With DFT (PBEsol), we obtain for AlRe₂Y₂Sb (Amm2) a ρ_calc of 9.454 g/cm^3, an average nearest-neighbour interatomic distance of 2.716 Å, a cell length a of 5.635 Å, a unit-cell parameter b of 4.183 Å, a c-axis length of 10.42 Å and a ⟨dNN⟩ (Re site, 5-fold coordination) of 2.641 Å.
Calculations on Ag (C2/m) (-2.4% equibiaxial strain in (001)) with DFT (PBE) yield an average volume per atom of 17 A^3/atom. As measured, unstrained Ag (Fm-3m) has a volume of 16.87 Å³/atom (diffraction).
With PET-OMat-S (machine-learned potential), we obtain for CuNbO3 (R-3c) (-3.6% uniaxial strain along [1-100], other dimensions held) an E(ε) − E(0) of 15.60 meV atom⁻¹ and an applied uniaxial stress (σ > 0 for tension) of -12.46 GPa.
With LAK, we obtain for CdW₆SiSe₆ (P6̄) a density of states within about 0.4 eV of the Fermi energy of 0.305 states/eV per atom.